crystal, space group, case, functional, result, experiment
Ca3N2, P-3m1, +1.2% biaxial strain in the (10-10) plane, HSE06, calculated minimum vertical band gap 2.815 eV; strain energy 0.738 meV/atom; mean in-plane stress σ_∥ (positive = tensile) 0.602 GPa, "unstrained Ca3N2 (α, anti-bixbyite, Ia-3): band gap 1.55 eV"
MgZnSSe, R3m, -, TASK, calculated minimum vertical band gap 3.657 eV, -
CuBa4LiC2O10, "I-42m, No. 121", uniaxially strained by +0.75% along [100], PBEsol, calculated minimum vertical band gap 1.585 eV, -
LaTlF4, "P4/mmm, No. 123", -, HSE06, calculated minimum vertical band gap 5.421 eV, -
Ga2Cu3ScO6, "P-3m1, No. 164", -, evGW0@r²SCAN, calculated minimum vertical band gap 3.439 eV, -
NbAlCa2O6, "I4/m, No. 87", at the lattice parameters of Sr2AlNbO6, HSE06, calculated minimum vertical band gap 4.810 eV, -
TaGaO4, "Cmmm, No. 65", uniaxially strained by +2% along [010], HSE06, calculated minimum vertical band gap 3.681 eV; strain energy 2.541 meV/atom; uniaxial stress σ (positive in tension) 4.010 GPa, -
Be3CdS2Se2, R3m, -, DD-r²SCANH, calculated minimum vertical band gap 2.707 eV, -
BiLa3S3, "C2/m, No. 12", -, AM05, calculated minimum vertical band gap 0.952 eV, -
Al2BaTe4, "I422, No. 97", -, DD-RSH-CAM, calculated minimum vertical band gap 2.675 eV, -
LaScO3, P-6m2, on the lattice of LaYO3, PBE0, calculated minimum vertical band gap 4.004 eV, unstrained LaScO3 (Pnma): band gap 6.0 eV (onset of optical conductivity)
AlInP2, "P-4m2, No. 115", +3% equibiaxial strain in (001), evGW0@PBEsol, calculated minimum vertical band gap 2.334 eV, "Al0.5In0.5P (alloy, F-43m): smallest direct gap 2.61 eV (film, 6e+17 carriers per cm³, p-type cladding layer in laser structure, photoreflectance)"
Zn3Cd4S6Se, "R3m, No. 160", at 3 GPa, PBEsol, calculated minimum vertical band gap 0.751 eV, -
IrPTe, "P213, No. 198", -, TASK, calculated minimum vertical band gap 2.003 eV, -
LiCsTeCl6, "P312, No. 149", at 2 GPa, HSE06, calculated minimum vertical band gap 3.858 eV, -
Al2InP3, "Pmn21, No. 31", -, HSE06, calculated minimum vertical band gap 1.920 eV, -